| Formula | Space group | Case | Method | Remark | Result | experiment |
|---|---|---|---|---|---|---|
| Zr3Ta3Al2C4 | P3m1 | - | DFT-PBEsol | - | heat of formation -0.73 eV/atom | - |
| K3MoBr6 | Fm-3m | - | DFT-PBEsol | - | heat of formation -1.33 eV/atom | - |
| ordered Ge0.5Sn2.5N4 | Pm | +3% biaxial strain in the (001) plane | PW91 | - | calculated E_gap 0.00 eV | - |
| Cs2SiF6 | Fm-3m | on the lattice of Cs2GeF6 | r2SCAN+D3(BJ) | - | conduction-band effective mass 0.52 mₑ | - |
| ZrSSe | - | 2D form, on the lattice of SnSSe | DFT-r2SCAN | - | CBM depth below vacuum 5.15 eV | - |
| Bi2CuSn | Pm | - | DFT (LDA) | - | density of states within about 0.2 eV of the Fermi energy 0.521 states/eV per atom | - |
| SiO2 | Cc | +2.4% shear strain between [100] and [010] | HSE06@PBE | - | calculated Eg (direct) 7.429 eV | unstrained SiO2 (P42/mnm): optical gap = 8.75 eV (single crystal, 290 K, optical absorption threshold) |
| rocksalt HoBi | - | - | DFT-PBEsol | not the ground state | density of states within about 0.2 eV of the Fermi energy 8.919 states/eV per atom; ⟨vF⟩ 0.333 10⁵ m/s; degree of spin polarisation around EF -96.19 %; maximum atom-resolved spin moment 3.570 μ_B | ordered moment = 10.3 μB (tetragonally distorted rock-salt, antiferromagnetic, single crystal, for Ho, single-crystal neutron diffraction refinement) |
| PbSnZr2O6 | P4/mmm | - | DFT-PBEsol | - | heat of formation -2.47 eV/atom | - |
| ordered Ge1.5Sn1.5N4 | P-6 | - | DFT-PBEsol | - | theoretical density 5.732 g/cm3; average nearest-neighbor distance ⟨dNN⟩ 1.897 angstrom; cell parameter a 8.412 angstrom; lattice parameter c 3.243 angstrom; average of the 4 shortest interatomic distances from the Sn site 2.028 angstrom | - |
| ordered NiGe0.25Si0.75 | Pm | - | DFT-PBEsol | - | density of states within about 0.2 eV of the Fermi energy 0.255 states/eV per atom | - |
| Na6BiSbO8 | P2 | - | DFT-PBE | - | heat of formation -1.56 eV/atom | - |
| MoTiN2 | P4/mmm | - | PET-OMAD-S (machine-learned potential) | - | single-crystal elastic constant C44 77.28 GPa; VRH Poisson's ratio 0.328; vL (polycrystal) 7.805 km/s; polycrystalline shear wave velocity 3.947 km/s; elastic-constant Debye temperature TD 620.4 K | - |
| calcite-type FeBO3 | - | +1.6% uniaxial strain along [0001], other dimensions held | DFT-PBEsol | not the ground state | density of states within about 0.2 eV of the Fermi energy 0.697 states/eV per atom; degree of spin polarisation around EF -40.75 %; maximum atom-resolved spin moment 3.917 μ_B; strain energy 0.904 meV per atom; uniaxial tensile stress (negative in compression) 3.029 GPa | unstrained FeBO3 (R-3c): ordered moment = 4.7 μB (for Fe, at 77 K) |
| CoFe | P-6m2 | -1.5% biaxial strain in the (0001) plane | WC | - | density of states within about 0.2 eV of the Fermi energy 1.593 states/eV per atom; ⟨vF⟩ 2.321 10⁵ m/s; degree of spin polarisation around EF -37.77 %; maximum atom-resolved spin moment 2.147 μ_B | unstrained CoFe (CuZn type, Pm-3m): ordered moment = 3 μB (for Fe, ordered state) |
| Sr2HfSiO6 | P4/mmm | at 5 GPa | DFT-PBEsol | doubtful | conduction-band effective mass 0.47 mₑ | - |
| B2NP | Cmm2 | - | PBE+D3(BJ) | - | heat of formation -0.21 eV/atom | - |
| ordered Hg0.5Zn0.5Te | P3m1 | - | DFT-PBEsol | - | cell parameter a 4.436 angstrom; lattice parameter c 7.326 angstrom; theoretical density 6.934 g/cm3; average nearest-neighbor distance ⟨dNN⟩ 2.685 angstrom | - |
| Li3Al | I4/mmm | - | DFT-PBE | - | volume per atom 16.9 A^3/atom | - |
| ordered Al0.5In0.5 | P4/mmm | - | PET-OMat-S (machine-learned potential) | doubtful: it relaxed to a cell whose proportions differ from the given one's by over 8% | heat of formation 0.18 eV/atom | - |
| ordered Ge0.75Si0.25 | P3m1 | - | DFT-PBE | - | cell parameter a 4.008 angstrom; lattice parameter c 13.17 angstrom; theoretical density 4.459 g/cm3; average nearest-neighbor distance ⟨dNN⟩ 2.450 angstrom | - |
| Cd2SnSe3 | P-3m1 | - | DFT-r2SCAN | - | density of states within about 0.2 eV of the Fermi energy 0.059 states/eV per atom | - |
| TbNi2Sn3 | Pbcm | - | DFT-PBE | - | heat of formation -0.45 eV/atom | - |
| Cd2ZnTe3 | Cm | - | DFT-PBE | - | conduction-band effective mass 0.06 mₑ | - |
| Ge5S3Te2 | R-3m | - | SevenNet-l3i5 (machine-learned potential) | - | lowest optical-branch frequency at the BZ center (negative for an imaginary mode) -134.8 cm-1 | - |
| YLiTi2O6 | Pmn2_1 | - | DFT-HSE06 | - | calculated E_gap 4.45 eV | - |
| ordered Ga0.5Al0.5N | P3m1 | -1% biaxial strain in the (0001) plane | DFT-PBE | - | volume per atom 11.0 A^3/atom | - |
| Ba3HfSn2O9 | P4/mmm | +1% uniaxial strain along [110] | rSCAN | - | conduction-band effective mass 0.28 mₑ | - |
| VTi2GeSi5 | I4mm | - | PET-OMat-S (machine-learned potential) | - | volume per atom 14.2 A^3/atom | - |
| fluorite-type ScH2 | Fm-3m | - | DFT-PBE | - | density of states within about 0.2 eV of the Fermi energy 0.231 states/eV per atom; ⟨vF⟩ 5.710 10⁵ m/s | - |
| Y2Se2Te | I-4m2 | at 2 GPa | DFT-PBEsol | - | volume per atom 31.6 A^3/atom | - |
| Ti4CoNi | F-43m | - | DFT-PBE | - | net magnetization 0.00 μB per atom | - |